First-principles data

[DFT-r2SCAN] V2Ir3Al in P4/mmm: volume = 13.7 A^3/atom
[r2SCAN+rVV10] 2H-CrS2: volume = 17.0 A^3/atom
[DFT-r2SCAN] ordered Ti7Ta0.5Nb0.5 in Amm2: volume = 17.5 A^3/atom
[r2SCAN+U+rVV10] K3HgMn2Cl9 in P-3m1: volume = 26.1 A^3/atom
[DFT-r2SCAN] Hf5Mn4Pt in P4/mmm: volume = 16.8 A^3/atom
[DFT-r2SCAN] Na2NdSmS4 in P2/m: volume = 24.1 A^3/atom
[DFT-r2SCAN] RbAg(SO4)2 in C2/m: volume = 14.4 A^3/atom
[DFT-r2SCAN] CaOs4Si2 in Cmmm: volume = 15.9 A^3/atom
[DFT-r2SCAN] Sc5Sn3As in P6_3/mcm: volume = 22.3 A^3/atom
[DFT-r2SCAN] ZrNbSnC in P-3m1: volume = 16.9 A^3/atom
[r2SCAN+rVV10] Rb3BaCe2S6 in C2/m: volume = 30.4 A^3/atom
[DFT-r2SCAN] YZn3 in Cmcm: volume = 18.0 A^3/atom; vs observed: YZn3 (Pnma): volume = 18.62 Å³/atom (diffraction)
[DFT-r2SCAN] Ir2TiAl in P4/mmm: volume = 14.2 A^3/atom
[DFT-r2SCAN] RhPd2Zn3 in P4/mmm: volume = 13.7 A^3/atom
[DFT-r2SCAN] Rb2K2F5 in Cmce: volume = 19.3 A^3/atom
[DFT-r2SCAN] PdNb3S6 in P6_322: volume = 18.2 A^3/atom
[DFT-r2SCAN] KCm(NH2)4 in C2/c: volume = 11.4 A^3/atom
[DFT-r2SCAN] La2MgAu4Ge3 in P-4m2: volume = 21.3 A^3/atom
[DFT-r2SCAN] Zr2Ni2Zn3 in C2/m: volume = 15.3 A^3/atom
[DFT-r2SCAN] NaGd2TaO6 in P2_1/c: volume = 13.0 A^3/atom
[DFT-r2SCAN] Y3RhSe2 in Immm: volume = 24.2 A^3/atom
[DFT-r2SCAN] Na3CrPu2Se6 in C2/m: volume = 25.0 A^3/atom
[DFT-r2SCAN] Pd4Cu3Al in I4/mmm: volume = 13.3 A^3/atom
[r2SCAN+rVV10] FePd2Se6 in C2/m: volume = 21.3 A^3/atom
[r2SCAN+rVV10] KSn3Br7 in C2/m: volume = 32.0 A^3/atom
[r2SCAN+U] Ni2Fe3Nb(PO4)6 in R3: volume = 12.1 A^3/atom
[DFT-r2SCAN] SrIn3Sn in Cmcm: volume = 30.3 A^3/atom
[r2SCAN+rVV10] RuBrF3 in Cmmm: volume = 16.5 A^3/atom
[r2SCAN+rVV10] MoSeS3Cl in P-1: volume = 22.3 A^3/atom
[r2SCAN+rVV10] AgGe4Te5 in I4/mmm: volume = 25.6 A^3/atom
[r2SCAN+rVV10] CmH2Cl in P-3m1: volume = 15.3 A^3/atom
[r2SCAN+rVV10] Rb3Nd2AcS6 in C2/m: volume = 30.2 A^3/atom